DFT results

[r2SCAN meta-GGA] rhombohedral ReCsCl6 (space group R-3m, #166), at 2 GPa: lattice parameter a = 6.579 angstrom, cell parameter along the c axis = 17.77 angstrom, mass density = 3.977 g/cm³, mean nearest-neighbor separation = 2.479 angstrom, distance from chlorine to the closest atom in its first coordination shell = 2.308 angstrom, longest center-to-vertex distance in the Cl coordination polyhedron = 2.308 angstrom
[r2SCAN+rVV10] trigonal NbHf2Se3Te3 (space group P3m1, #156), +1% biaxial strain in the (0001) plane: lattice parameter a = 3.793 angstrom, cell parameter along the c axis = 19.55 angstrom, mass density = 7.291 g/cm³, mean nearest-neighbor separation = 2.746 angstrom, distance from selenium to the closest atom in its first coordination shell = 2.644 angstrom, longest center-to-vertex distance in the Se coordination polyhedron = 2.677 angstrom
[HSE06 hybrid DFT] rhombohedral Ag3Na3As2 (space group R-3m, #166): lattice parameter a = 5.683 angstrom, cell parameter along the c axis = 20.43 angstrom, mass density = 4.727 g/cm³, mean nearest-neighbor separation = 2.780 angstrom, distance from sodium to the closest atom in its first coordination shell = 2.932 angstrom, longest center-to-vertex distance in the Na coordination polyhedron = 3.833 angstrom
[DFT (PBEsol)] tetragonal Sm4SbSe3 (space group I4/mmm, #139), -2% biaxial strain in the (001) plane: lattice parameter a = 5.945 angstrom, cell parameter along the c axis = 12.12 angstrom, mass density = 7.444 g/cm³, mean nearest-neighbor separation = 2.966 angstrom, distance from selenium to the closest atom in its first coordination shell = 2.954 angstrom, longest center-to-vertex distance in the Se coordination polyhedron = 3.030 angstrom
[r2SCAN meta-GGA] In2Al2P3Sb (space group R3m), -3% biaxial strain in the (11-20) plane: lattice parameter a = 4.048 angstrom, cell parameter along the c axis = 39.72 angstrom, mass density = 4.295 g/cm³, mean nearest-neighbor separation = 2.434 angstrom, distance from phosphorus to the closest atom in its first coordination shell = 2.320 angstrom, longest center-to-vertex distance in the P coordination polyhedron = 2.527 angstrom
[r2SCAN+D3(BJ)] triclinic C4H5N3O5 (space group P-1, #2): lattice parameter a = 6.184 angstrom, unit-cell parameter b = 6.839 angstrom, cell parameter along the c axis = 8.134 angstrom, mass density = 1.828 g/cm³, mean nearest-neighbor separation = 1.137 angstrom, distance from nitrogen to the closest atom in its first coordination shell = 1.030 angstrom; vs expt.: a = 6.302, b = 6.923, c = 8.233 Å (single crystal, 170 K, single-crystal X-ray diffraction, on the paper's own axes)
[r2SCAN+D3(BJ)] C5H5NO3S (space group P21/c): lattice parameter a = 5.229 angstrom, cell parameter along the c axis = 7.746 angstrom, mass density = 1.853 g/cm³, mean nearest-neighbor separation = 1.196 angstrom, conventional unit-cell parameter β = 112.2 °, distance from carbon to the closest atom in its first coordination shell = 1.078 angstrom; vs expt.: a = 5.428 Å (single crystal, 298 K, single-crystal X-ray diffraction, on the paper's own axes)
[PBE+U] Rb2Mn2Nb4O13 (space group C2/m): lattice parameter a = 17.10 angstrom, unit-cell parameter b = 3.954 angstrom, cell parameter along the c axis = 9.716 angstrom, conventional unit-cell parameter β = 100.8 °
[r2SCAN meta-GGA] monoclinic CdAl7Ir2Ba2 (space group P2/m, #10): lattice parameter a = 7.915 angstrom, unit-cell parameter b = 4.139 angstrom, cell parameter along the c axis = 8.223 angstrom, mass density = 5.936 g/cm³, mean nearest-neighbor separation = 2.687 angstrom, conventional unit-cell parameter β = 94.12 °
[DFT (PBEsol)] trigonal Ni3Pd3Co4 (space group P3m1, #156), +1% uniaxial strain along [11-20]: lattice parameter a = 2.581 angstrom, cell parameter along the c axis = 20.52 angstrom, mass density = 10.19 g/cm³, mean nearest-neighbor separation = 2.467 angstrom, distance from cobalt to the closest atom in its first coordination shell = 2.401 angstrom, longest center-to-vertex distance in the Co coordination polyhedron = 2.609 angstrom
[HSE06 hybrid DFT] monoclinic Ca4GeTe2S3 (space group C2, #5): lattice parameter a = 13.25 angstrom, unit-cell parameter b = 6.063 angstrom, cell parameter along the c axis = 9.377 angstrom, mass density = 3.629 g/cm³, mean nearest-neighbor separation = 2.768 angstrom, conventional unit-cell parameter β = 134.8 °
[r2SCAN meta-GGA] CaB2O4 (space group Cccm): lattice parameter a = 4.055 angstrom, unit-cell parameter b = 8.149 angstrom, cell parameter along the c axis = 8.185 angstrom, mass density = 3.087 g/cm³, mean nearest-neighbor separation = 1.614 angstrom; vs expt.: CaB2O4 (calciborite, Pccn): density 2.88 g/cm³ (directly measured, natural mineral)
[r2SCAN+D3(BJ)] triclinic C3H5N9 (space group P-1, #2): lattice parameter a = 4.890 angstrom, unit-cell parameter b = 5.863 angstrom, cell parameter along the c axis = 11.87 angstrom, mass density = 1.704 g/cm³, mean nearest-neighbor separation = 1.189 angstrom, distance from hydrogen to the closest atom in its first coordination shell = 1.019 angstrom
[rVV10] triclinic C44H34N2O6 (space group P-1, #2): lattice parameter a = 4.572 angstrom, unit-cell parameter b = 12.80 angstrom, cell parameter along the c axis = 13.77 angstrom, mass density = 1.469 g/cm³, mean nearest-neighbor separation = 1.178 angstrom; vs expt.: a = 4.746, b = 12.72, c = 13.562 Å (single crystal, 150 K, single-crystal X-ray diffraction, on the paper's own axes)
[DFT (PBEsol)] hexagonal Zn3Pt2Ce (space group P6/mmm, #191): lattice parameter a = 5.263 angstrom, cell parameter along the c axis = 4.280 angstrom, mass density = 11.75 g/cm³, mean nearest-neighbor separation = 2.694 angstrom
[r2SCAN meta-GGA] tetragonal InAlCu2Y (space group I4mm, #107), at 5 GPa: lattice parameter a = 4.215 angstrom, cell parameter along the c axis = 10.10 angstrom, mass density = 6.626 g/cm³, mean nearest-neighbor separation = 2.549 angstrom, average In-site bond length (5 nearest neighbors) = 2.542 angstrom
[r2SCAN meta-GGA] monoclinic Cr3Te2Se2 (space group C2/m, #12), spins ferromagnetic: lattice parameter a = 13.77 angstrom, unit-cell parameter b = 3.882 angstrom, cell parameter along the c axis = 6.668 angstrom, mass density = 5.917 g/cm³, mean nearest-neighbor separation = 2.614 angstrom, conventional unit-cell parameter β = 116.4 °
[HSE06 hybrid DFT] trigonal Cu2SrGeS4 (space group P3221, #154), +4.5% uniaxial strain along [11-20]: lattice parameter a = 6.185 angstrom, cell parameter along the c axis = 15.11 angstrom, mass density = 4.027 g/cm³, mean nearest-neighbor separation = 2.360 angstrom, distance from strontium to the closest atom in its first coordination shell = 3.092 angstrom, longest center-to-vertex distance in the Sr coordination polyhedron = 3.957 angstrom; vs expt.: unstrained Cu2SrGeS4 (trigonal): density 4.12 g/cm³ (calculated from X-ray cell)
[r2SCAN meta-GGA] rhombohedral Al10TiTa (space group R-3, #148): lattice parameter a = 4.988 angstrom, cell parameter along the c axis = 26.60 angstrom, mass density = 4.335 g/cm³, mean nearest-neighbor separation = 2.739 angstrom, distance from tantalum to the closest atom in its first coordination shell = 2.761 angstrom, longest center-to-vertex distance in the Ta coordination polyhedron = 2.881 angstrom
[DFT (PBEsol)] MgY2Se4 (space group C2): lattice parameter a = 8.402 angstrom, unit-cell parameter b = 12.65 angstrom, cell parameter along the c axis = 5.940 angstrom, mass density = 3.853 g/cm³, mean nearest-neighbor separation = 2.620 angstrom
[DFT (PBEsol)] AgHgSbSe2 (space group P21/m) (remark: doubtful): lattice parameter a = 6.271 angstrom, cell parameter along the c axis = 8.310 angstrom
[HSE06 hybrid DFT] orthorhombic NaSb3O4Br2 (space group Amm2, #38): lattice parameter a = 5.369 angstrom, unit-cell parameter b = 5.381 angstrom, cell parameter along the c axis = 12.55 angstrom, mass density = 5.606 g/cm³, mean nearest-neighbor separation = 2.372 angstrom
[r2SCAN meta-GGA] orthorhombic Pt3Pd3Nb2 (space group Pmmm, #47): lattice parameter a = 3.920 angstrom, unit-cell parameter b = 3.926 angstrom, cell parameter along the c axis = 8.030 angstrom, mass density = 14.65 g/cm³, mean nearest-neighbor separation = 2.774 angstrom
[r2SCAN meta-GGA] orthorhombic NiGe2 (space group Cmce, #64), +1% biaxial strain in the (010) plane: lattice parameter a = 10.94 angstrom, unit-cell parameter b = 5.697 angstrom, cell parameter along the c axis = 5.781 angstrom, mass density = 7.518 g/cm³, mean nearest-neighbor separation = 2.495 angstrom, distance from germanium to the closest atom in its first coordination shell = 2.490 angstrom; vs expt.: NiGe2 (Cmce): a = 10.83, b = 5.763, c = 5.762 Å (on the paper's own axes)